Simulation summary

Mo2 S5 Se3 W2, two-dimensional crystal
functional: DFT (PBE)
calculated E_gap: 1.6 eV

TiV2NbO8 in Cmm2, -3% uniaxial strain along [001], other dimensions held
functional: DFT (PBEsol)
net spin moment: 0.2 μ_B/atom

Al1 B1 N2 in P3m1, No. 156, -2.4% biaxial strain parallel to (0001)
functional: HSE06@PBE
calculated direct band gap: 6.611 eV

tetragonal PbTiO3 in P4mm, -1.2% biaxial strain in the (100) plane
functional: DFT (PBE)
average volume per atom: 14 Å^3/atom
experiment: unstrained PbTiO3 (P4mm): volume 12.62 Å³/atom (298 K, diffraction)

Al1 B1 N1 Sb1 in Pmm2, No. 25
functional: LAK
calculated E_gap: 0.0 eV

Mn1 Ni1 in P4/mmm, No. 123, uniaxial strain ε = -1.5% along [001]
functional: DFT (PBEsol)
unit-cell parameter a: 2.494 Å
c: 3.519 Å
crystal density: 8.620 g/cm3
mean nearest-neighbour distance: 2.491 Å
min. Ni–1NN distance: 2.491 Å
largest Ni–ligand distance in the first coordination shell: 2.494 Å
experiment: unstrained Mn1 Ni1 (L1_0, P4/mmm): a = 2.6, c = 3.55 Å (small primitive tetragonal cell)

B1 N2 Na3 in P21/c, No. 14, (100) in-plane biaxial strain of +1.6%, no out-of-plane cell relaxation
functional: revTPSS
harmonic mean of the directional hole effective masses: 3.441 m_e

Al1 In2 P2 Sb1 in Imm2, No. 44, (100) in-plane biaxial strain of +1.5%, no out-of-plane cell relaxation
functional: PET-OMAD-S (machine-learned potential)
E(ε) − E(0): 5.237 meV atom⁻¹
average in-plane normal stress (+ tensile, − compressive): 2.028 GPa

Co7 Ni1 Ta4 in C2/m, No. 12
functional: PET-OMat-S (machine-learned potential)
lowest optical phonon frequency at Γ (imaginary shown as negative): -29.18 cm⁻¹

Al1 As2 Sc1 in P3m1, No. 156
functional: DFT (PBE)
C33: 91.70 GPa
C44: 9.26 GPa
Voigt-Reuss-Hill Poisson ratio ν_VRH: 0.382
longitudinal acoustic velocity (polycrystalline average): 4.717 km/s
shear sound speed (polycrystalline): 2.059 km/s
Debye temperature from elastic constants: 232.9 K

InF3 in R-3c
functional: DFT (PBEsol)
calculated direct band gap: 3.897 eV
experiment: band gap 8.2 eV

Bi3 Cl1 O4 P1 Sb1 in Cm, No. 8
functional: DFT (PBE)
unit-cell parameter a: 12.68 Å
b lattice parameter: 3.854 Å
c: 8.036 Å
crystal density: 7.611 g/cm3
mean nearest-neighbour distance: 2.347 Å
β (conventional cell): 102.3 degrees

PdSi (palladium monosilicide) in Pmmn, No. 59
functional: DFT (PBEsol)
average volume per atom: 14 Å^3/atom
experiment: PdSi (Pnma): volume 14.51 Å³/atom (diffraction)

Ni1 Sn8 Zn1 in C222, No. 21
functional: DFT (PBE)
DOS near E_F (about ±0.2 eV): 0.498 states/eV per atom

monoclinic zirconium dioxide, -1.5% biaxial strain parallel to (010)
functional: PET-OMat-S (machine-learned potential)
E(ε) − E(0): 3.598 meV atom⁻¹
average in-plane normal stress (+ tensile, − compressive): -2.994 GPa

Al2 Cu1 in P-3m1, No. 164, -1% biaxial strain parallel to (0001)
functional: DFT (PBEsol)
unit-cell parameter a: 2.804 Å
c: 6.226 Å
crystal density: 4.604 g/cm3
mean nearest-neighbour distance: 2.547 Å
min. Al–1NN distance: 2.547 Å
largest Al–ligand distance in the first coordination shell: 2.807 Å
experiment: unstrained Al2 Cu1 (khatyrkite, I4/mcm): density 4.42 g/cm³ (calculated from X-ray cell, natural crystal with minor Zn)